V<sub>2</sub>Cu<sub>5</sub>O<sub>10</sub> (P2<sub>1</sub>/c, no. 14) by r2SCAN+U+rVV10 => calculated bandgap 1.39 eV [measured: V2Cu5O10 (P21/c): band gap 2.03 eV (film, spectroscopic ellipsometry)]
yttrium manganese sulfide (Y₂MnS₄) (Cmc2₁, No. 36) by HSE => largest atom-resolved magnetic moment 4.43 μB, saturation magnetization 0.00 T, energy of the lowest non-ferromagnetic order relative to the ferromagnetic state -8 meV per magnetic atom
Cd<sub>2</sub>Mg<sub>2</sub>TeSe<sub>3</sub> (C2, no. 5) by r2SCAN+rVV10 => cell volume per atom 28.7 Å3/atom
Zr<sub>5</sub>YO<sub>12</sub> (P1, no. 1) by r²SCAN => theoretical density 5.77 g/cm3, ΔE vs. competing phases 87 meV atom⁻¹, cohesive energy per atom 7.29 eV/atom
tetragonal ScKRb<sub>2</sub>F<sub>6</sub>(101) by r²SCAN (remark: perhaps lowered by a distortion) => surface energy γ 0.37 J m⁻²
TaCuF<sub>6</sub> (P4<sub>2</sub>/mcm, no. 132) by r2SCAN+rVV10 => net magnetic moment μ 0.00 μB per atom
NdFeAl₄ intermetallic (Pmma, No. 51) by r²SCAN => rigidity modulus 64 GPa, Young's modulus E 155 GPa
RhNi<sub>2</sub>Li (Cmmm, no. 65) by r²SCAN => theoretical density 8.13 g/cm3, ΔE vs. competing phases 43 meV atom⁻¹, cohesive energy per atom 4.12 eV/atom, N(E<sub>F</sub>) 0.76 per eV per atom